DFT results

Compound  Space group  System  Method  Remark  Result  measured
ZnS  P3m1  Bi substituting for S (site 7 of 8), 1 in 24  DD-RSH-CAM  doubtful: a missing or small moment may come from starting with too little spin, or none  calculated maximum gap around the Fermi energy 1.726 eV; net spin magnetisation per cell 0.000 μB; maximum atom-resolved spin moment 0.000 μB  undoped ZnS (zincblende, F-43m): band gap 3.85 eV (19 K, measured value quoted from literature)
triclinic ordered Cd0.375Hg0.625O  P1  -  HSE06+D3(BJ)  doubtful: it includes the strain energy of another functional's geometry  HgO–CdO mixing energy (Pnma endmembers as reference) 15.55 meV atom⁻¹  -
Sc3Ir2Zn  P4/mmm  (110) surface, 9.0 Å film  hybrid DFT (HSE06)  -  calculated bandgap 0.0 eV  -
monoclinic CaCu12  C2/m  neutral copper vacancy (site 3 of 3), supercell of 26 atoms  r2SCAN+D3(BJ)-ATM  -  N(E) within ~0.4 eV of E_F 0.308 states/eV per atom  -
tetragonal Ni2ZnAl2  P4/mbm  neutral nickel-on-zinc antisite, supercell of 30 atoms  SG4  -  N(E) within ~0.4 eV of E_F 0.329 states/eV per atom  -
LiO  P-6m2  (11-20) surface, 9.3 Å film  r2SCAN+D4  -  surface formation energy 1.1 J m⁻²  -
triclinic ZrSn3Se8  P-1  iodine-on-selenium substitution (site 1 of 4), 1 of 16 replaced  rVV10  -  ΔE_sub -0.7 eV  -
TiPtSi2  Pmn21  Ge substituting for Si (next to 4 Pt, 3 Si and 3 Ti), 1 in 16  hybrid DFT (HSE06)  doubtful: it includes the strain energy of another functional's geometry  ΔE_sub 0.6 eV  -
TiNbWAl9  Cm  Hf substituting for Nb, 1 in 5  hybrid DFT (HSE06)  -  ΔE_sub 0.5 eV  -
orthorhombic AgPS  Pnma  selenium-on-sulfur substitution, 1 of 8 replaced  DFT (PBEsol)  -  N(E) within ~0.4 eV of E_F 0.081 states/eV per atom  -
monoclinic CsAgPSe3  P21/c  neutral selenium vacancy (site 3 of 3), 24-atom supercell, referenced to the pure elements  DFT (PBEsol)  -  formation energy E_f 0.8 eV  -
monoclinic ordered Hf1.25Zr0.75S  Cm  -  DFT (r2SCAN)  -  mass density 9.099 g/cc; mean NN distance 2.625 angstrom; lattice parameter a 24.31 angstrom; unit-cell parameter b 3.399 angstrom; cell length c 5.894 angstrom; β (conventional cell) 104.0 °  -